Ti4Rh5Ni [P4/mmm] by DFT-PBE (remark: doubtful) -> largest spin moment on one atom 0.230 μB
RbMn3VO9 [P-6c2] by PBE+U -> largest spin moment on one atom 3.160 μB
SrTi3O6 [P4/mmm] by DFT-HSE06 -> largest spin moment on one atom 1.665 μB
KTiOSe [Pmm2] by LAK -> largest spin moment on one atom 0.859 μB
CsKMnF6 [F-43m], on the lattice of CsRbMnF6 by DFT-PBEsol -> largest spin moment on one atom 2.701 μB
BaSrRuHfO6 [F-43m] by HSEsol -> largest spin moment on one atom 1.179 μB
MnNi [Amm2], +3% uniaxial strain along [010], other dimensions held by DFT-PBEsol -> largest spin moment on one atom 2.205 μB, energy relative to the unstrained cell 6.503 meV/atom
CaMn3Co4O12 [Im-3] by DFT-r2SCAN -> largest spin moment on one atom 3.810 μB
CrAuO2 [R-3m], at 10 GPa by PBEsol+U -> largest spin moment on one atom 2.454 μB
CrBr3 [R-3], -0.5% uniaxial strain along [1-100] by rev-vdW-DF2 -> largest spin moment on one atom 2.903 μB, energy relative to the unstrained cell 0.132 meV/atom, uniaxial stress, positive in tension -0.274 GPa; vs expt.: unstrained CrBr3 (rhombohedral BiI3 type, R-3): ordered moment = 2.83 μB (for Cr, polarized neutron diffraction)
RePdAgIn [F-43m], external pressure of 4 GPa by DFT-PBEsol (remark: doubtful) -> largest spin moment on one atom 1.492 μB
K2Fe4Zn2O7 [P42/mnm] by DFT-r2SCAN -> largest spin moment on one atom 3.530 μB
LiPbCr2F9 [C2/c] by DFT-r2SCAN -> largest spin moment on one atom 2.860 μB
CsVF4 [Pmmn] by DFT-r2SCAN -> largest spin moment on one atom 1.850 μB
Hf9V4As [P63/mmc] by DFT-PBE -> largest spin moment on one atom 0.000 μB
K2NiF4 [I4/mmm], +4.5% shear strain between [100] and [001] by PBE+U -> largest spin moment on one atom 1.792 μB; vs expt.: unstrained K2NiF4 (K2NiF4 type, I4/mmm): ordered moment = 2 μB (for Ni)